DFT results

[RPBE//rev-vdW-DF2] monoclinic Ir3Si5 (space group P21/c, monoclinic): heat of formation = -0.6 eV/atom
[rev-vdW-DF2] D022 vanadium trialuminide: heat of formation = -0.3 eV/atom; vs experiment: formation enthalpy = -111 kJ/mol (at 298 K, by calorimetry)
[RPBE on r²SCAN geometries] cubic zirconium nitride (ZrN) (space group Fm-3m, cubic): heat of formation = -1.5 eV/atom; vs experiment: formation enthalpy = -88 kcal/mol, or -1.91 eV/atom (rock-salt, 298 K)
[r²SCAN+rVV10//rev-vdW-DF2] RuB2 (space group Pmmn) (remark: not checked against measurements; has imaginary modes): heat of formation = -0.3 eV/atom
[rev-vdW-DF2] trigonal triniobium octachloride (Nb3Cl8) (space group P-3m1, trigonal) (remark: not checked against measurements; open d shells are described poorly without a U): heat of formation = -1.5 eV/atom; vs experiment: formation enthalpy = -1610 kJ/mol (Nb3Cl8 type)
[optB88-vdW//rev-vdW-DF2] α-tungsten hexachloride (remark: not checked against measurements; has imaginary modes): heat of formation = -1.1 eV/atom; vs experiment: formation enthalpy = -602.5 kJ/mol (298 K)
[rev-vdW-DF2] MnP-type PdSi (space group Pnma) (remark: counts from a falsely ferromagnetic state of an element): heat of formation = -0.5 eV/atom; vs experiment: formation enthalpy = -57.7 kJ/mol, or -0.299 eV/atom (298 K)
[RPBE//rev-vdW-DF2] orthorhombic dinickel silicide (Ni2Si) (space group Pnma, orthorhombic): heat of formation = -0.5 eV/atom; vs experiment: formation enthalpy = -33.6 kcal/mol (δ, orthorhombic)
[optB88-vdW//rev-vdW-DF2] WOF3 (space group P212121) (remark: not checked against measurements; open d shells are described poorly without a U): heat of formation (from solid W and O₂ gas and F₂ gas) = -2.6 eV/atom
[r²SCAN+rVV10//rev-vdW-DF2] monoclinic rhodium pentafluoride (RhF5) (space group P21/c, monoclinic) (remark: not checked against measurements; open d shells are described poorly without a U): heat of formation = -1.6 eV/atom
[rev-vdW-DF2] L12 scandium trialuminide: heat of formation = -0.5 eV/atom; vs experiment: formation enthalpy = -174 kJ/mol, or -0.451 eV/atom (L12 ordered cubic, 300 K)
[optB88-vdW//rev-vdW-DF2] orthorhombic molybdenum diiodide (MoI2) (space group Cmce, orthorhombic) (remark: not checked against measurements): heat of formation (from solid Mo and I₂ gas) = -0.7 eV/atom
[r²SCAN+rVV10//rev-vdW-DF2] hexagonal zirconium tribromide (ZrBr3) (space group P63/mcm, hexagonal) (remark: not checked against measurements; has imaginary modes; open d shells are described poorly without a U): heat of formation (from solid Zr and Br₂ gas) = -1.8 eV/atom
[r²SCAN+rVV10//rev-vdW-DF2] monoclinic W17O47 (space group P2/m, monoclinic) (remark: not checked against measurements; open d shells are described poorly without a U): heat of formation = -2.3 eV/atom
[r²SCAN+rVV10//rev-vdW-DF2] Sc7Cl10 (space group C2/m) (remark: not checked against measurements; has imaginary modes; open d shells are described poorly without a U; counts from a magnetic state of an element, which rev-vdW-DF2 finds nonmagnetic): heat of formation = -2.0 eV/atom
[r²SCAN+rVV10//rev-vdW-DF2] orthorhombic WOI3 (space group Pnnm, orthorhombic) (remark: not checked against measurements; open d shells are described poorly without a U): heat of formation (from solid W and O₂ gas and I₂ gas) = -1.0 eV/atom